Calculated properties

| Crystal | Space group | Theory | Remark | Result | measured |
|---|---|---|---|---|---|
| CrV$_2$S$_6$ | P2/c, No. 13 | r2SCAN+rVV10 | - | gap slope with pressure -52.5 meV/GPa; calculated gap slope with log volume 1.67 eV; log moment slope with log volume 0.48; hydrostatic bulk modulus 31.9 GPa | - |
| melilite-type Pr$_2$Be$_2$GeO$_7$ | - | r²SCAN | 4f levels left out | gap slope with pressure 18.5 meV/GPa; calculated gap slope with log volume -2.90 eV; calculated least direct gap slope with log volume -2.90 eV; hydrostatic bulk modulus 157 GPa | - |
| Al$_4$As$_2$O$_9$ | Pbam, No. 55 | r²SCAN | - | gap slope with pressure 1.8 meV/GPa; calculated gap slope with log volume -0.22 eV; calculated least direct gap slope with log volume -1.13 eV; hydrostatic bulk modulus 121 GPa | - |
| Ag$_3$PtF$_7$ | Cm, No. 8 | r²SCAN | - | gap slope with pressure -28.5 meV/GPa; calculated gap slope with log volume 1.35 eV; calculated least direct gap slope with log volume 1.46 eV; hydrostatic bulk modulus 47.3 GPa | - |
| MgTi$_2$O$_4$ | P1, No. 1 | r2SCAN+U | - | gap slope with pressure -11.4 meV/GPa; calculated gap slope with log volume 1.89 eV; calculated least direct gap slope with log volume 1.78 eV; log moment slope with log volume 0.15; hydrostatic bulk modulus 166 GPa | - |
| C$_{10}$H$_{18}$N$_2$O$_3$ | P2$_1$, No. 4 | r2SCAN+rVV10 | - | gap slope with pressure -42.3 meV/GPa; calculated gap slope with log volume 0.47 eV; calculated least direct gap slope with log volume 0.55 eV; hydrostatic bulk modulus 11.0 GPa | - |
| Mg$_2$AsN$_3$ | Cmc2$_1$, No. 36 | r²SCAN | - | gap slope with pressure 52.6 meV/GPa; calculated gap slope with log volume -7.36 eV; calculated least direct gap slope with log volume -6.47 eV; hydrostatic bulk modulus 140 GPa | - |
| KLiTe | P4/nmm, No. 129 | r2SCAN+rVV10 | - | gap slope with pressure 184 meV/GPa; calculated gap slope with log volume -4.12 eV; calculated least direct gap slope with log volume -4.12 eV; hydrostatic bulk modulus 22.4 GPa | - |
| ZnV2O6 | P-31m | r²SCAN | - | gap slope with pressure -5.2 meV/GPa; calculated gap slope with log volume 0.81 eV; calculated least direct gap slope with log volume 1.62 eV; hydrostatic bulk modulus 156 GPa | ZnV2O6 (monoclinic ambient phase, C2/m): bulk modulus = 129 GPa (300 K, high-pressure synchrotron powder XRD) |
| Zr$_3$Au$_4$Sn$_4$ | I-42m, No. 121 | r²SCAN | - | gap slope with pressure 8.7 meV/GPa; calculated gap slope with log volume -0.89 eV; calculated least direct gap slope with log volume -1.14 eV; hydrostatic bulk modulus 102 GPa | - |
| elpasolite Cs$_2$KCeF$_6$ | - | r2SCAN+U | - | gap slope with pressure 50.5 meV/GPa; calculated gap slope with log volume -1.59 eV; calculated least direct gap slope with log volume -1.60 eV; log moment slope with log volume -0.01; hydrostatic bulk modulus 31.6 GPa | - |
| RbV5S8 | Cm | r²SCAN | - | gap slope with pressure -1.8 meV/GPa; calculated gap slope with log volume 0.11 eV; calculated least direct gap slope with log volume 0.19 eV; log moment slope with log volume 0.44; hydrostatic bulk modulus 64.1 GPa | - |
| C$_{13}$H$_9$BF$_2$N$_2$O | Cc, No. 9 | r2SCAN+rVV10 | - | gap slope with pressure -156 meV/GPa; calculated gap slope with log volume 1.42 eV; calculated least direct gap slope with log volume 1.42 eV; hydrostatic bulk modulus 9.1 GPa | - |
| BaMg$_5$As$_4$ | P-3m1, No. 164 | r²SCAN | - | gap slope with pressure -27.5 meV/GPa; calculated gap slope with log volume 1.47 eV; calculated least direct gap slope with log volume -3.43 eV; hydrostatic bulk modulus 53.7 GPa | - |
| ZnGaVO$_4$ | C2/m, No. 12 | r2SCAN+U | - | gap slope with pressure 1.3 meV/GPa; calculated gap slope with log volume -0.25 eV; log moment slope with log volume 0.16; hydrostatic bulk modulus 191 GPa | - |
| Sr2CoMoO6 | P2_1/c | r2SCAN+U | - | gap slope with pressure -25.6 meV/GPa; calculated gap slope with log volume 3.77 eV; calculated least direct gap slope with log volume 3.77 eV; log moment slope with log volume -0.02; hydrostatic bulk modulus 147 GPa | - |
| Ca$_3$TeSe$_2$ | Immm, No. 71 | r2SCAN+rVV10 | - | gap slope with pressure -55.8 meV/GPa; calculated gap slope with log volume 2.73 eV; calculated least direct gap slope with log volume 1.68 eV; hydrostatic bulk modulus 48.8 GPa | - |
| C$_{24}$H$_{20}$N$_2$O$_{10}$Pb$_2$ | P-1, No. 2 | r2SCAN+rVV10 | - | gap slope with pressure -40.2 meV/GPa; calculated gap slope with log volume 0.66 eV; calculated least direct gap slope with log volume 0.33 eV; hydrostatic bulk modulus 16.4 GPa | - |
| BiGaWO6 | P-31c | r²SCAN | - | gap slope with pressure -31.3 meV/GPa; calculated gap slope with log volume 4.53 eV; calculated least direct gap slope with log volume 4.46 eV; hydrostatic bulk modulus 145 GPa | - |
| InTiF$_4$ | C2/c, No. 15 | r2SCAN+U | - | gap slope with pressure 28.6 meV/GPa; calculated gap slope with log volume -0.92 eV; calculated least direct gap slope with log volume -0.94 eV; log moment slope with log volume -0.03; hydrostatic bulk modulus 32.3 GPa | - |
| Cs8Ta6O19 | I4/m | r²SCAN | - | gap slope with pressure 257 meV/GPa; calculated gap slope with log volume -6.50 eV; hydrostatic bulk modulus 25.3 GPa | - |
| LiAgAl$_2$Se$_4$ | I-4, No. 82 | r²SCAN | - | gap slope with pressure 85.6 meV/GPa; calculated gap slope with log volume -4.15 eV; calculated least direct gap slope with log volume -4.15 eV; hydrostatic bulk modulus 48.5 GPa | - |
| ordered Hf$_{0.5}$Ti$_{0.5}$O$_2$ | I-4m2, No. 119 | r²SCAN | - | gap slope with pressure 4.2 meV/GPa; calculated gap slope with log volume -0.81 eV; calculated least direct gap slope with log volume -2.48 eV; hydrostatic bulk modulus 192 GPa | Hf0.5Ti0.5O2 (columbite-type (alpha-PbO2), disordered cations, Pbcn): bulk modulus = 147 GPa (ceramic, 300 K, high-pressure x-ray diffraction) |
| RbH2PO2 | Pnma | r²SCAN | - | gap slope with pressure 67.7 meV/GPa; calculated gap slope with log volume -0.95 eV; calculated least direct gap slope with log volume -1.31 eV; hydrostatic bulk modulus 14.1 GPa | - |